Relaxed structures from a DFT study of interstitial Zn in BN (F-43m)

They can include metastable forms and reference structures, such as a clean host or a free molecule. Learned potentials proposed many of the starting structures, and made any amorphous part.

A periodic cell (B64N64Zn), relaxed in r2SCAN with forces of up to 0.39 eV/Å left:
129
Lattice="-7.2194 0 7.2194 0 7.2194 7.2194 -7.2194 7.2194 0" pbc="T T T"
B -3.607 5.388 1.804
B -5.424 7.212 1.799
B -7.218 8.997 1.807
B -1.805 3.539 1.855
N -2.719 2.686 2.705
N -4.532 4.505 2.689
N -6.327 6.309 2.695
N -8.128 8.108 2.698
B -1.817 1.826 3.571
B -3.627 3.604 3.591
B -5.431 5.404 3.595
B -1.811 5.398 3.602
B -7.226 7.211 3.601
B -3.621 7.207 3.601
B -5.418 9.014 3.607
B -7.213 10.822 3.615
N -9.949 8.205 4.412
N -4.544 2.72 4.481
N -6.336 4.505 4.492
N -2.722 4.503 4.495
N -8.151 6.315 4.511
N -4.526 6.303 4.497
N -6.324 8.111 4.503
N -8.125 9.926 4.498
B -9.02 7.386 5.298
B -3.65 1.843 5.375
B -5.435 3.605 5.398
B -1.815 3.606 5.399
B -7.223 5.39 5.417
B -3.623 5.404 5.402
B -0.009 5.409 5.405
B -5.426 7.207 5.404
B -1.815 7.205 5.404
B -7.226 9.023 5.405
B -3.616 9.009 5.41
B -5.444 10.788 5.444
N -10.098 6.86 6.142
N -6.32 2.687 6.305
N -8.024 4.382 6.316
N -4.528 4.503 6.301
N -6.331 6.299 6.304
N -2.722 6.305 6.303
N -8.125 8.142 6.288
N -4.526 8.105 6.307
N -11.83 8.205 6.294
N -9.947 9.928 6.295
N -6.351 9.896 6.306
N -8.135 11.724 6.303
B -9.715 5.753 6.539
B -5.454 1.826 7.209
B -7.173 3.542 7.221
B -3.626 3.606 7.21
B -5.424 5.398 7.214
B -1.817 5.407 7.207
B -7.243 7.191 7.195
B -3.622 7.206 7.21
B -0.012 7.207 7.207
B -10.944 7.384 7.225
B -9.042 9.033 7.203
B -5.44 9 7.21
B -1.809 9.001 7.217
B -7.239 10.82 7.21
B -5.449 12.603 7.235
B -3.643 10.755 7.263
B -8.821 5.093 7.431
N -8.112 2.665 8.131
N -6.309 4.486 8.123
N -11.728 6.313 8.091
N -8.105 6.268 8.14
N -4.529 6.307 8.108
N -13.545 8.108 8.114
N -9.954 8.143 8.117
N -6.351 8.101 8.093
N -2.72 8.108 8.111
N -11.746 9.926 8.117
N -8.142 9.921 8.101
N -4.538 9.877 8.134
N -9.939 11.725 8.107
N -6.354 11.727 8.128
N -8.134 13.527 8.109
N -9.925 4.376 8.224
B -7.215 5.394 9.031
B -3.62 5.409 9.016
B -9.049 7.191 9.002
B -5.445 7.215 8.994
B -1.817 7.208 9.013
B -10.841 9.023 9.018
B -7.246 9.009 8.998
B -3.633 9.011 9.01
B -12.63 10.821 9.032
B -9.035 10.821 9.005
B -5.44 10.814 9.012
B -7.232 12.622 9.011
N -8.119 4.486 9.935
N -9.939 6.298 9.913
N -6.361 6.307 9.881
N -11.74 8.11 9.918
N -8.15 8.102 9.893
N -4.544 8.146 9.867
N -13.536 9.913 9.927
N -9.937 9.895 9.89
N -6.344 9.918 9.899
N -11.732 11.732 9.924
N -8.114 11.727 9.888
N -9.944 13.531 9.913
B -5.467 5.455 10.779
B -7.25 7.215 10.8
B -3.665 7.268 10.761
B -9.035 8.999 10.805
B -5.449 9.029 10.796
B -10.801 10.788 10.799
B -7.233 10.814 10.805
B -9.009 12.602 10.794
N -11.923 13.726 11.541
N -9.768 11.58 11.602
N -8.135 6.307 11.714
N -9.936 8.106 11.718
N -6.376 8.146 11.699
N -11.731 9.915 11.731
N -8.109 9.876 11.706
N -13.537 11.731 11.731
Zn -10.996 12.561 12.462
B -5.484 7.268 12.581
B -7.234 9.01 12.612
B -8.983 10.756 12.601
N -8.132 8.108 13.523
N -9.93 9.904 13.532
N -13.548 13.53 13.518
N -11.855 11.584 13.695

A periodic cell (B64N64Zn, charge -2), relaxed in r2SCAN with forces of up to 0.41 eV/Å left:
129
Lattice="-7.2194 0 7.2194 0 7.2194 7.2194 -7.2194 7.2194 0" pbc="T T T"
B -3.6 5.392 1.801
B -5.417 7.197 1.783
B -7.223 9.001 1.801
B -1.807 3.559 1.855
N -2.719 2.689 2.71
N -4.531 4.508 2.695
N -6.328 6.306 2.692
N -8.131 8.11 2.697
B -1.824 1.821 3.58
B -3.625 3.607 3.591
B -5.431 5.404 3.594
B -1.807 5.403 3.601
B -7.239 7.198 3.606
B -3.616 7.209 3.596
B -5.423 9.005 3.602
B -7.217 10.823 3.615
N -9.947 8.203 4.424
N -4.539 2.723 4.485
N -6.33 4.509 4.494
N -2.719 4.506 4.5
N -8.157 6.306 4.51
N -4.523 6.308 4.5
N -6.332 8.101 4.498
N -8.129 9.92 4.5
B -9.065 7.348 5.346
B -3.642 1.829 5.382
B -5.434 3.607 5.4
B -1.815 3.601 5.402
B -7.226 5.398 5.424
B -3.622 5.407 5.403
B -0.007 5.41 5.405
B -5.431 7.211 5.408
B -1.816 7.216 5.403
B -7.236 9 5.413
B -3.618 9.021 5.409
B -5.487 10.776 5.447
N -10.103 6.795 6.126
N -6.317 2.692 6.305
N -8.002 4.419 6.33
N -4.524 4.507 6.304
N -6.326 6.306 6.31
N -2.721 6.311 6.303
N -8.122 8.128 6.299
N -4.527 8.112 6.306
N -11.818 8.2 6.295
N -9.943 9.925 6.298
N -6.375 9.869 6.306
N -8.137 11.723 6.304
B -9.755 5.57 6.514
B -5.446 1.821 7.201
B -10.833 3.629 7.205
B -7.178 3.564 7.218
B -3.623 3.601 7.21
B -5.425 5.404 7.217
B -1.816 5.408 7.208
B -7.238 7.2 7.213
B -3.623 7.218 7.209
B -0.012 7.213 7.202
B -10.893 7.342 7.175
B -9.041 9.009 7.203
B -5.436 9.011 7.216
B -1.819 9.021 7.208
B -7.241 10.811 7.212
B -5.468 12.59 7.221
B -8.781 5.176 7.478
N -8.114 2.675 8.128
N -6.3 4.493 8.129
N -11.726 6.301 8.08
N -4.524 6.314 8.108
N -13.544 8.109 8.11
N -9.943 8.127 8.119
N -6.337 8.111 8.105
N -2.721 8.118 8.108
N -11.743 9.92 8.112
N -8.141 9.913 8.102
N -4.527 9.904 8.125
N -9.939 11.725 8.105
N -6.366 11.724 8.137
N -8.137 13.532 8.106
N -8.058 6.303 8.185
N -9.908 4.41 8.255
B -7.199 5.411 9.046
B -3.62 5.41 9.019
B -9.032 7.199 9.006
B -5.435 7.223 9.006
B -1.822 7.215 9.014
B -10.831 9 9.006
B -7.236 9.014 9.008
B -3.634 9.03 9.004
B -12.63 10.823 9.026
B -9.033 10.812 9.003
B -5.433 10.819 9.01
B -7.232 12.618 9.012
N -8.112 4.493 9.944
N -9.932 6.306 9.918
N -6.342 6.315 9.9
N -11.742 8.1 9.909
N -8.139 8.112 9.906
N -4.536 8.154 9.873
N -13.539 9.911 9.923
N -9.936 9.87 9.87
N -6.338 9.924 9.905
N -11.737 11.727 9.911
N -8.107 11.724 9.877
N -9.947 13.537 9.905
B -5.453 5.457 10.793
B -7.24 7.223 10.81
B -3.661 7.266 10.783
B -9.029 9.011 10.811
B -5.444 9.032 10.801
B -10.798 10.778 10.763
B -7.235 10.819 10.811
B -9.023 12.593 10.777
N -9.777 11.551 11.494
N -11.909 13.72 11.555
N -8.135 6.314 11.719
N -9.936 8.111 11.717
N -6.371 8.153 11.708
N -11.745 9.902 11.717
N -8.117 9.903 11.716
N -13.552 11.727 11.725
Zn -11.015 12.452 12.452
B -5.462 7.263 12.584
B -7.241 9.028 12.61
B -9.038 10.842 12.627
N -8.136 8.118 13.522
N -9.939 9.915 13.523
N -13.558 13.536 13.516
N -11.977 11.546 13.683

A periodic cell (B64N64Zn, charge -1, net moment 1 μB), relaxed in r2SCAN with forces of up to 0.41 eV/Å left:
129
Lattice="-7.2194 0 7.2194 0 7.2194 7.2194 -7.2194 7.2194 0" pbc="T T T"
B -1.808 3.552 1.849
B -3.605 5.39 1.799
B -5.419 7.205 1.789
B -7.221 9.001 1.803
N -2.718 2.689 2.705
N -4.532 4.507 2.691
N -6.329 6.308 2.692
N -8.129 8.11 2.696
B -1.819 1.826 3.574
B -3.626 3.606 3.591
B -5.431 5.405 3.594
B -1.81 5.401 3.602
B -7.234 7.205 3.604
B -3.619 7.207 3.598
B -5.419 9.01 3.604
B -7.216 10.823 3.615
N -9.946 8.208 4.415
N -4.542 2.723 4.482
N -6.334 4.507 4.492
N -2.721 4.505 4.497
N -8.154 6.311 4.511
N -4.525 6.305 4.498
N -6.328 8.107 4.501
N -8.127 9.925 4.499
B -9.047 7.369 5.328
B -3.647 1.836 5.378
B -5.435 3.607 5.399
B -1.815 3.603 5.401
B -7.229 5.395 5.42
B -3.623 5.406 5.402
B -0.007 5.41 5.405
B -5.428 7.208 5.405
B -1.815 7.209 5.403
B -7.231 9.012 5.409
B -3.619 9.015 5.407
B -5.463 10.781 5.447
N -10.105 6.839 6.128
N -6.321 2.692 6.305
N -8.02 4.403 6.32
N -4.526 4.505 6.302
N -6.329 6.303 6.307
N -2.721 6.307 6.304
N -8.121 8.138 6.295
N -4.526 8.108 6.307
N -11.826 8.207 6.296
N -9.946 9.926 6.296
N -6.363 9.883 6.307
N -8.135 11.724 6.303
B -9.747 5.663 6.522
B -5.451 1.825 7.205
B -7.18 3.556 7.217
B -3.624 3.604 7.209
B -5.424 5.402 7.215
B -1.816 5.406 7.208
B -7.242 7.195 7.206
B -3.623 7.21 7.211
B -0.011 7.209 7.205
B -10.912 7.366 7.195
B -9.041 9.02 7.203
B -5.44 9.003 7.214
B -1.813 9.011 7.214
B -7.242 10.814 7.213
B -3.64 10.785 7.247
B -5.454 12.595 7.228
B -8.802 5.156 7.454
N -8.115 2.671 8.128
N -6.305 4.491 8.125
N -11.726 6.308 8.085
N -4.527 6.31 8.108
N -13.545 8.109 8.112
N -9.947 8.136 8.12
N -6.344 8.106 8.1
N -2.72 8.111 8.109
N -11.744 9.925 8.114
N -8.141 9.916 8.103
N -4.535 9.884 8.134
N -9.94 11.725 8.107
N -6.36 11.725 8.132
N -8.136 13.529 8.107
N -9.921 4.395 8.232
N -8.073 6.287 8.17
B -7.205 5.405 9.04
B -3.621 5.41 9.018
B -9.038 7.195 9.003
B -5.439 7.219 9.002
B -1.819 7.21 9.015
B -10.835 9.012 9.011
B -7.241 9.012 9.004
B -3.632 9.017 9.01
B -12.63 10.823 9.028
B -9.033 10.815 9.003
B -5.438 10.817 9.012
B -7.233 12.619 9.011
N -8.117 4.49 9.939
N -9.936 6.302 9.914
N -6.35 6.311 9.892
N -11.74 8.106 9.913
N -8.143 8.106 9.9
N -4.539 8.149 9.872
N -13.537 9.914 9.925
N -9.936 9.882 9.879
N -6.34 9.922 9.903
N -11.734 11.729 9.918
N -8.111 11.725 9.883
N -9.945 13.533 9.91
B -5.459 5.459 10.787
B -7.244 7.219 10.806
B -3.661 7.266 10.775
B -9.031 9.003 10.806
B -5.446 9.031 10.8
B -10.797 10.782 10.782
B -7.234 10.817 10.808
B -9.016 12.597 10.79
N -9.768 11.557 11.55
N -11.916 13.724 11.548
N -8.134 6.31 11.716
N -9.935 8.108 11.717
N -6.371 8.149 11.704
N -11.737 9.909 11.724
N -8.109 9.884 11.709
N -13.544 11.729 11.729
Zn -11.009 12.501 12.452
B -5.47 7.265 12.584
B -7.235 9.016 12.612
B -8.999 10.785 12.604
N -8.135 8.112 13.523
N -9.935 9.912 13.527
N -13.552 13.531 13.518
N -11.914 11.556 13.692

A periodic cell (B64N64Zn), relaxed in r2SCAN with forces of up to 0.36 eV/Å left:
129
Lattice="-7.2194 0 7.2194 0 7.2194 7.2194 -7.2194 7.2194 0" pbc="T T T"
B -0.206 1.485 1.595
B -3.595 1.792 1.802
B -5.397 3.6 1.806
B -1.775 3.584 1.821
N -2.687 2.691 2.708
N -4.493 4.499 2.706
N -6.308 6.296 2.7
N -8.221 7.988 2.696
B -5.396 1.798 3.614
B -7.204 3.6 3.613
B -3.593 3.599 3.612
B -9.003 5.402 3.623
B -5.404 5.401 3.607
B -7.258 7.147 3.633
B -10.805 7.217 3.617
B -9.018 9 3.599
Zn -5.237 8.951 3.769
N -4.493 2.697 4.515
N -6.301 4.498 4.516
N -2.693 4.504 4.509
N -8.129 6.27 4.528
N -4.508 6.309 4.5
N -9.905 8.116 4.521
N -8.086 9.926 4.495
N -6.472 7.975 4.628
B -7.207 1.792 5.415
B -8.987 3.608 5.436
B -5.397 3.599 5.418
B -10.79 5.422 5.44
B -7.204 5.391 5.431
B -3.601 5.408 5.408
B -12.612 7.217 5.425
B -9.007 7.207 5.431
B -5.437 7.183 5.435
B -10.808 9.017 5.421
B -7.231 8.996 5.441
B -9.012 10.823 5.413
N -6.3 2.692 6.322
N -8.089 4.494 6.341
N -4.497 4.505 6.314
N -9.895 6.311 6.333
N -6.303 6.29 6.339
N -2.704 6.307 6.305
N -11.706 8.116 6.324
N -8.125 8.119 6.343
N -4.506 8.125 6.306
N -9.91 9.921 6.316
N -6.294 9.923 6.316
N -8.11 11.721 6.313
B -10.794 3.608 7.243
B -7.189 3.585 7.236
B -12.605 5.403 7.227
B -8.992 5.403 7.237
B -5.398 5.419 7.214
B -10.799 7.207 7.223
B -7.204 7.214 7.231
B -3.609 7.215 7.205
B -12.629 9.001 7.212
B -9.005 9.015 7.223
B -5.398 9.022 7.218
B -1.804 9.008 7.207
B -10.814 10.823 7.217
B -7.202 10.819 7.22
B -9.019 12.611 7.208
B -7.214 14.372 7.162
N -13.53 7.994 8.011
N -8.133 2.661 8.095
N -9.886 4.495 8.139
N -6.283 4.539 8.113
N -11.7 6.271 8.099
N -8.096 6.314 8.13
N -4.493 6.319 8.115
N -9.884 8.119 8.103
N -6.298 8.119 8.124
N -2.711 8.099 8.109
N -11.729 9.927 8.139
N -8.105 9.921 8.123
N -4.491 9.92 8.124
N -9.913 11.722 8.116
N -6.3 11.719 8.12
N -8.125 13.497 8.102
B -5.293 3.781 9.011
B -10.798 5.391 9.025
B -7.196 5.428 9.032
B -12.595 7.148 8.973
B -8.997 7.214 9.025
B -5.393 7.219 9.025
B -10.787 8.996 8.998
B -7.202 9.02 9.027
B -9.009 10.82 9.026
B -7.21 12.612 9.019
B -10.785 12.657 9.028
B -9.069 14.37 9.015
B -13.74 9.349 9.71
N -11.597 7.973 9.755
N -8.114 4.539 9.942
N -9.887 6.29 9.924
N -6.29 6.322 9.936
N -8.103 8.119 9.929
N -4.491 8.116 9.93
N -9.91 9.923 9.933
N -6.298 9.918 9.929
N -8.107 11.719 9.927
N -11.629 11.816 9.94
N -9.92 13.517 9.928
N -13.365 10.472 10.076
B -9.014 5.418 10.831
B -10.793 7.183 10.793
B -7.203 7.219 10.836
B -9.01 9.022 10.832
B -7.218 3.778 10.931
B -10.753 10.882 10.874
B -12.589 12.675 10.86
N -8.112 6.32 11.734
N -9.92 8.125 11.722
N -6.297 8.116 11.736
N -8.102 9.919 11.737
N -13.508 11.815 11.817
N -9.862 11.758 11.753
N -11.695 13.552 11.753
N -11.536 10.12 11.912
B -9.024 7.214 12.622
B -10.771 9.068 12.678
B -12.574 10.88 12.695
B -14.422 12.657 12.663
N -8.118 8.1 13.518
N -13.518 13.517 13.528
N -9.875 9.921 13.571
N -11.694 11.759 13.585

A periodic cell (B64N64Zn, charge -1, net moment 1 μB), relaxed in r2SCAN with forces of up to 0.37 eV/Å left:
129
Lattice="-7.2194 0 7.2194 0 7.2194 7.2194 -7.2194 7.2194 0" pbc="T T T"
B -1.787 1.827 0.048
B -3.601 3.625 0.041
B -5.41 5.418 0.027
B -7.206 7.234 0.038
B -3.6 1.827 1.844
B -1.802 3.629 1.845
B -3.619 5.434 1.836
B -9.021 7.238 1.836
B -5.414 7.218 1.844
B -7.219 9.042 1.835
N -2.708 2.731 2.742
N -4.541 4.479 2.67
N -6.411 6.33 2.655
N -8.154 8.142 2.71
B -5.739 5.245 3.441
B -5.412 1.816 3.635
B -1.81 1.827 3.635
B -9.031 5.418 3.631
B -10.825 7.23 3.637
B -7.261 7.254 3.597
B -7.211 10.841 3.634
B -3.618 3.638 3.654
B -4.75 5.571 4.413
N -6.448 8.251 4.376
N -4.513 2.726 4.54
N -6.48 4.404 4.518
N -8.135 6.32 4.533
N -9.928 8.136 4.536
N -8.127 9.95 4.537
N -2.629 4.495 4.553
N -3.912 6.512 4.632
B -7.206 1.822 5.448
B -5.422 3.63 5.428
B -10.825 5.42 5.444
B -12.625 7.23 5.445
B -9.023 7.224 5.436
Zn -5.415 7.237 5.433
B -10.827 9.038 5.444
B -7.226 9.038 5.399
B -8.993 10.825 5.439
B -5.402 10.826 5.439
B -7.206 12.642 5.447
B -9.026 3.613 5.452
B -7.279 5.366 5.461
B -3.407 5.42 5.507
N -9.926 6.322 6.345
N -11.727 8.133 6.347
N -8.111 8.113 6.329
N -9.915 9.931 6.342
N -6.298 9.921 6.329
N -8.097 11.731 6.348
N -6.311 2.72 6.354
N -8.162 4.493 6.358
N -4.492 4.512 6.394
N -6.44 6.153 6.449
N -2.602 6.334 6.435
N -4.342 8.264 6.481
B -10.824 7.227 7.249
B -7.223 7.181 7.249
B -9.012 9.019 7.234
B -7.204 10.819 7.233
B -7.22 3.618 7.26
B -9.031 5.416 7.261
B -5.428 5.391 7.275
B -3.559 7.262 7.287
B -12.628 9.036 7.254
B -5.362 9.04 7.257
B -10.816 10.827 7.266
B -8.981 12.643 7.28
N -9.917 8.127 8.141
N -6.298 8.112 8.132
N -8.113 9.918 8.133
N -6.322 11.73 8.129
N -8.115 13.545 8.147
N -8.115 2.725 8.159
N -9.93 4.527 8.164
N -6.309 4.497 8.177
N -11.733 6.328 8.151
N -8.126 6.318 8.161
N -4.502 6.328 8.152
N -13.526 8.136 8.157
N -2.673 8.144 8.186
N -11.721 9.926 8.156
N -4.508 9.949 8.164
N -9.913 11.733 8.151
B -9 7.22 9.034
B -5.401 7.225 9.045
B -10.822 9.029 9.049
B -7.204 9.013 9.032
B -9.027 10.827 9.039
B -5.417 10.815 9.027
B -10.824 12.64 9.049
B -7.257 12.64 9.012
B -7.211 5.416 9.057
B -12.632 10.835 9.055
N -9.876 6.343 9.922
N -8.102 8.128 9.94
N -9.918 9.933 9.944
N -6.325 9.912 9.938
N -13.526 9.958 9.932
N -8.148 11.722 9.933
N -9.927 13.546 9.95
N -8.109 4.526 9.958
N -6.305 6.324 9.953
N -11.712 8.126 9.961
N -4.506 8.135 9.955
N -11.722 11.737 9.953
B -10.648 7.344 10.825
B -12.651 9.048 10.833
B -7.284 10.777 10.846
B -8.993 5.428 10.86
B -7.204 7.232 10.853
B -8.984 9.058 10.855
B -10.823 10.831 10.857
B -12.625 12.639 10.856
N -8.1 6.336 11.764
N -6.306 8.133 11.761
N -9.817 8.224 11.76
N -11.72 9.932 11.759
N -8.131 9.917 11.756
N -13.526 11.739 11.76
N -9.925 11.736 11.757
N -11.726 13.544 11.758
B -8.975 7.256 12.687
B -10.774 9.07 12.697
N -8.09 8.149 13.58
N -9.893 9.968 13.58
N -11.725 11.739 13.565
N -13.526 13.548 13.567

A periodic cell (B64N64Zn), relaxed in r2SCAN with forces of up to 0.32 eV/Å left:
129
Lattice="-7.2194 0 7.2194 0 7.2194 7.2194 -7.2194 7.2194 0" pbc="T T T"
B -1.832 1.825 0.01
B -3.639 3.627 0.015
B -1.837 3.631 1.816
B -7.2 5.431 1.778
B -3.651 5.439 1.821
N -6.2 6.388 2.456
N -8.273 8.28 2.567
N -2.745 2.727 2.715
N -4.538 4.378 2.704
B -1.838 1.835 3.585
B -3.612 3.566 3.622
B -0.022 3.631 3.613
B -1.834 5.435 3.611
B -5.461 6.189 3.648
Zn -7.281 7.264 3.649
B -5.539 4.771 3.694
N -4.526 2.677 4.529
N -2.747 4.535 4.504
N -9.933 8.117 4.511
N -8.142 9.95 4.51
N -6.462 4.271 4.609
N -4.42 6.571 4.561
N -8.263 6.157 4.659
N -6.191 8.305 4.658
B -1.825 3.629 5.414
B -0.022 5.431 5.418
B -3.628 5.465 5.407
B -9.055 7.187 5.443
B -10.831 9.01 5.421
B -7.215 9.08 5.445
B -5.443 3.525 5.475
B -7.288 5.357 5.462
B -5.392 7.353 5.494
N -6.342 2.686 6.35
N -4.545 4.533 6.29
N -9.964 6.323 6.343
N -6.325 6.323 6.299
N -2.726 6.34 6.318
N -11.743 8.13 6.318
N -8.133 8.131 6.313
N -9.942 9.941 6.31
N -6.337 9.977 6.348
N -8.145 11.752 6.316
N -8.161 4.487 6.368
N -4.5 8.176 6.376
B -7.237 0.024 7.221
B -5.431 1.825 7.218
B -7.252 3.617 7.241
B -3.621 3.634 7.21
B -12.646 5.432 7.218
B -9.06 5.418 7.242
B -5.436 5.431 7.213
B -1.819 5.441 7.22
B -10.834 7.229 7.214
B -7.239 7.224 7.209
B -3.628 7.246 7.233
B -9.036 9.037 7.213
B -5.433 9.049 7.235
B -7.238 10.851 7.224
N -8.153 2.75 8.11
N -9.97 4.53 8.149
N -6.336 4.53 8.12
N -11.724 6.347 8.095
N -8.146 6.326 8.12
N -4.53 6.327 8.119
N -9.94 8.145 8.114
N -6.339 8.124 8.115
N -2.749 8.134 8.108
N -13.553 8.182 8.085
N -8.14 9.94 8.117
N -4.538 9.925 8.12
N -11.743 9.961 8.107
N -6.33 11.729 8.112
N -9.939 11.755 8.115
N -8.135 13.557 8.121
B -12.607 7.321 8.912
B -7.267 1.858 9.003
B -5.433 3.634 9.024
B -7.242 5.428 9.025
B -3.623 5.432 9.027
B -9.047 7.234 9.017
B -5.435 7.223 9.022
B -1.842 7.263 9.007
B -7.252 9.011 9.013
B -3.635 9.029 9.028
B -10.831 9.075 9.01
B -5.452 10.774 8.992
B -9.033 10.853 9.02
N -8.15 4.534 9.929
N -9.959 6.345 9.933
N -6.339 6.327 9.926
N -8.149 8.125 9.922
N -4.532 8.121 9.927
N -11.725 8.198 9.905
N -6.357 9.889 9.919
N -13.558 9.957 9.928
N -9.933 9.96 9.918
N -8.117 11.743 9.939
N -11.748 11.751 9.925
N -9.938 13.546 9.931
B -5.432 5.428 10.832
B -7.244 7.225 10.829
B -3.619 7.221 10.834
B -10.781 7.345 10.827
B -9.047 9.042 10.83
B -5.437 9.002 10.833
B -7.312 10.732 10.838
B -10.844 10.853 10.835
B -12.623 9.098 10.856
B -9.062 12.612 10.866
N -8.148 6.333 11.732
N -6.342 8.121 11.737
N -9.911 8.185 11.736
N -8.182 9.895 11.741
N -11.722 9.981 11.737
N -9.968 11.719 11.737
N -13.556 11.752 11.735
N -11.749 13.546 11.735
B -9.04 7.244 12.639
B -5.43 7.226 12.64
B -7.25 9.016 12.648
B -12.65 10.859 12.645
B -10.852 12.642 12.644
B -10.836 9.07 12.652
B -9.064 10.829 12.653
N -8.148 8.133 13.544
N -11.752 11.75 13.545
N -13.556 13.551 13.54
N -9.951 9.949 13.556

A periodic cell (B64N64Zn), relaxed in r2SCAN with forces of up to 0.33 eV/Å left:
129
Lattice="-7.2194 0 7.2194 0 7.2194 7.2194 -7.2194 7.2194 0" pbc="T T T"
B -1.79 1.815 0.037
B -5.397 5.426 0.045
B -7.208 7.229 0.036
B -1.817 0.022 1.834
B -3.589 1.812 1.839
B -5.363 3.619 1.834
B -7.217 9.043 1.837
B -5.415 7.234 1.855
N -4.259 4.419 2.619
N -2.656 2.688 2.738
N -6.504 6.411 2.712
N -8.175 8.161 2.714
B -5.399 1.829 3.644
B -3.488 3.554 3.645
B -4.674 5.332 3.56
B -10.828 7.237 3.646
B -7.332 7.326 3.626
B -9.016 9.038 3.645
B -5.435 9.049 3.628
B -7.198 10.838 3.643
B -9.052 5.432 3.651
B -6.084 5.466 3.717
N -4.099 6.239 4.447
N -6.452 8.256 4.406
N -4.5 2.744 4.536
N -9.932 8.145 4.55
N -8.115 9.95 4.549
N -6.526 4.48 4.646
N -2.608 4.473 4.557
N -8.175 6.346 4.565
Zn -5.382 7.153 5.371
B -7.219 9.049 5.428
B -7.207 1.815 5.451
B -9.038 3.613 5.462
B -5.426 3.634 5.456
B -10.827 5.427 5.456
B -3.463 5.392 5.474
B -12.62 7.234 5.453
B -9.041 7.246 5.466
B -10.82 9.044 5.457
B -3.579 9.048 5.473
B -8.972 10.822 5.458
B -5.399 10.832 5.452
B -7.193 12.641 5.455
B -7.341 5.401 5.552
N -4.499 4.533 6.328
N -6.308 2.72 6.354
N -8.18 4.495 6.385
N -9.932 6.334 6.363
N -2.655 6.326 6.371
N -11.724 8.139 6.355
N -8.114 8.133 6.35
N -9.91 9.94 6.352
N -6.295 9.935 6.351
N -8.088 11.738 6.364
N -6.453 6.188 6.471
N -4.377 8.236 6.455
B -10.806 3.619 7.249
B -10.821 10.838 7.248
B -7.218 3.615 7.266
B -9.017 5.424 7.259
B -5.436 5.409 7.266
B -10.82 7.24 7.263
B -7.22 7.209 7.269
B -3.58 7.254 7.268
B -12.626 9.037 7.259
B -9.007 9.035 7.252
B -5.367 9.04 7.259
B -7.191 10.833 7.261
B -9.005 12.643 7.256
N -9.873 4.519 8.123
N -4.507 6.329 8.147
N -9.924 11.742 8.148
N -8.132 13.547 8.141
N -8.103 2.712 8.151
N -6.302 4.499 8.171
N -11.715 6.319 8.176
N -8.115 6.332 8.166
N -13.527 8.13 8.161
N -9.908 8.138 8.154
N -6.295 8.136 8.152
N -2.682 8.132 8.168
N -11.721 9.936 8.151
N -8.106 9.94 8.157
N -4.492 9.948 8.165
N -6.294 11.755 8.181
B -10.702 5.426 8.988
B -8.971 7.24 9.04
B -9.036 10.831 9.05
B -7.28 12.645 9.027
B -8.986 3.612 9.051
B -7.198 5.424 9.057
B -5.401 7.233 9.051
B -10.822 9.029 9.056
B -7.192 9.043 9.053
B -12.628 10.838 9.057
B -10.831 12.647 9.052
N -9.823 6.34 9.909
N -13.522 9.953 9.935
N -8.089 4.516 9.953
N -6.298 6.33 9.958
N -11.714 8.113 9.97
N -8.088 8.147 9.955
N -4.502 8.142 9.959
N -9.925 9.93 9.956
N -6.294 9.967 9.973
N -11.723 11.741 9.957
N -8.152 11.735 9.953
N -9.933 13.551 9.957
B -10.674 7.258 10.828
B -8.959 5.418 10.856
B -7.192 7.237 10.86
B -9.006 9.038 10.863
B -10.83 10.833 10.865
B -7.288 10.803 10.868
B -12.62 12.644 10.863
N -8.088 6.33 11.766
N -6.298 8.142 11.766
N -9.87 8.155 11.763
N -11.724 9.93 11.766
N -8.136 9.919 11.767
N -13.517 11.741 11.767
N -9.933 11.739 11.768
N -11.724 13.551 11.768
B -8.989 7.234 12.674
N -8.098 8.135 13.573
N -9.901 9.947 13.57
N -11.72 11.742 13.577
N -13.517 13.549 13.577
